Calculated properties

With r2SCAN+rVV10, we obtain for SnS in P63mc, #186 an average volume per atom of 27.1 Å^3/atom. When SnS (Pnma) is measured, the volume is 24.54 Å³/atom (diffraction).
With r2SCAN meta-GGA, we obtain for Y3Rh2Cu in P4/mmm, #123 a mean net atomic charge of Y from Bader analysis of 1.59 e, a mean net atomic charge of Rh from Bader analysis of -1.71 e and a mean net atomic charge of Cu from Bader analysis of -1.33 e.